Calculated properties

## ordered Hf0.5Ti0.5O2 (No. 119)
HSE06 results
calculated minimum direct energy gap: 4.004 eV

## hexagonal CrSi2
WC results
calculated band gap: 0.3 eV
measured: band gap 0.34 eV (300 K, bulk sample)

## OsRuB4 (No. 25), -1% biaxial strain in the (001) plane
r2SCAN results
density of states within about 0.2 eV of the Fermi energy: 0.190 states/eV per atom
E_strain: 3.971 meV/atom
mean biaxial stress (tension positive): -7.101 GPa

## TaNbCo6Al4 (No. 25)
rev-vdW-DF2 results
density of states within about 0.4 eV of the Fermi energy: 0.678 states/eV per atom
spin polarization P close to the Fermi level: 14.85 %
largest on-site spin moment: 0.629 μ_B

## CdS (No. 186), on the lattice of CdSe
LDA results
remark: without LO-TO splitting
ω_max(Γ): 253 cm⁻¹
measured: CdS (F-43m): highest zone-centre phonon 246 cm⁻¹ (film, 4.1 nm, 100 K, in situ resonant Raman)

## GaAlSbBi (No. 25)
PET-MAD-S 1.6 (machine-learned potential) results
bulk modulus B_0: 47 GPa

## ordered AlP0.6As0.4 (No. 119)
PBEsol results
a: 3.930 angstrom
c-axis lattice parameter: 27.73 angstrom
calculated density: 2.929 g/cm3
mean nearest-neighbour (NN) spacing: 2.394 angstrom

## WSSe, sheet, +1.6% biaxial strain in its plane
HSE06@PBE results
remark: doubtful
valence band maximum below the vacuum level: 5.9 eV

## Sr2ZrTiO6 (P4mm)
HSE03 results
calculated minimum direct energy gap: 3.653 eV

## TaMoS2Te2 (No. 187)
PBE+D3(BJ) results
V/N: 21 Å³ per atom

## HfZrNbN3 (No. 44), +0.8% biaxial strain in the (001) plane
r2SCAN results
calculated band gap: 0.0 eV

## Sr2Mn6Si5 (No. 139)
PBE results
largest on-site spin moment: 2.320 μ_B

## BaTiO3 (Pm-3m), on the lattice of BaSnO3
PBEsol results
Poisson's ratio ν_H in the Hill approximation: 0.192
longitudinal sound velocity v_l (polycrystalline): 6.308 km s⁻¹
polycrystalline shear wave velocity: 3.893 km s⁻¹
elastic-constant Debye temperature T_D: 530.3 K
measured: unstrained BaTiO3 (P4mm): Poisson's ratio 0.34 (ceramic, 298 K, about 99% dense, ultrasonic), longitudinal speed of sound 5.5 km/s (sample density 5.6 g/cm3), transverse speed of sound 3160 m/s (298 K, poled ceramic, constant D)

## HgBr2, sheet
PBEsol results
E_vac − E_CBM: 4.7 eV

## cubic BaZrO3 (No. 221), at 3 GPa
rigid-ion Morse (force field) results
remark: without LO-TO splitting
ω_max(Γ): 847 cm⁻¹
measured: BaZrO3 (cubic perovskite, Pm-3m) at ambient pressure: highest zone-centre phonon 516 cm⁻¹ (single crystal, infrared reflectivity with Kramers-Kronig analysis)

## RbNiBiF6 (No. 74)
PBE+U results
largest on-site spin moment: 1.830 μ_B

## BaPSe3 (No. 14), +1.6% uniaxial strain along [001]
PBE results
remark: doubtful
m_e*: 1.10 m_e

## La2NiO4 (No. 69), +3% shear strain between [110] and [001]
PBE results
largest on-site spin moment: 1.260 μ_B
E_strain: 2.406 meV/atom
shear stress: 1.896 GPa
measured: unstrained La2NiO4 (phase not stated): ordered moment 1.68 μB (for Ni, neutron diffraction)

## TaGa3 (I4/mmm)
PBEsol results
remark: without LO-TO splitting
ω_max(Γ): 227 cm⁻¹

## SrCo2P2 (I4/mmm)
CHGNet 0.3.0 (machine-learned potential) results
V/N: 17 Å³ per atom
measured: volume 16.71 Å³/atom (diffraction)

## HgCd7S6Te2 (No. 156), +2% biaxial strain in the (0001) plane
PBEsol results
a: 4.323 angstrom
c-axis lattice parameter: 27.35 angstrom
calculated density: 5.384 g/cm3
mean nearest-neighbour (NN) spacing: 2.571 angstrom
minimum first-shell distance around Cd: 2.516 angstrom
longest Cd–X distance (X = first-shell neighbor): 2.830 angstrom

## Ta2Nb2VMoN6 (No. 174)
r2SCAN results
density of states within about 0.4 eV of the Fermi energy: 0.333 states/eV per atom

## Fe2Ni2N (P4/mmm), +2.4% biaxial strain in the (001) plane, other dimensions held
PBE results
mean nearest-neighbour (NN) spacing: 2.069 angstrom
minimum first-shell distance around Fe: 1.900 angstrom
longest Fe–X distance (X = first-shell neighbor): 2.718 angstrom

## CaCu3Zn2 (Cmmm), -1% biaxial strain in the (010) plane
WC results
density of states within about 0.2 eV of the Fermi energy: 0.429 states/eV per atom
E_strain: 1.947 meV/atom
mean biaxial stress (tension positive): -1.993 GPa